First-principles data

crystal, symmetry, system, method, volume [Å³/atom], expt.
CdCl₃ISr, #160, -, r²SCAN, 32.0, -
F₅HgRb₂, #123, -, GGA-PBEsol, 20.9, -
Ni₂Si₂Zr, #139, "(110) biaxial strain, ε = -1.5%", optB86b-vdW, 13.4, unstrained Ni2Si2Zr (I4/mmm): volume = 13.61 Å³/atom (diffraction)
Bi₄GeSnZn₂, #82, -, HSE, 33.3, -
Ca₂FeO₃, #71, -, LDA, 11.5, -
P₃SbSiSnZn₂, #1, -, r2SCAN+rVV10, 22.4, -
GeO₈Ti₃, #47, -, PET-OMat-S (machine-learned potential), 10.5, -
Zr4InO2S, P-6m2, -, GGA-PBEsol, 15.5, -
CaYPtGa, Amm2, -, r²SCAN, 23.6, -
PtB3, P-6m2, -, LDA, 8.6, -
K2CuIrH6, P-3m1, +1% biaxial strain in the (0001) plane, HSE, 14.5, -
PdPtSn₆Sr₂, #38, -, GGA-PBEsol, 25.7, -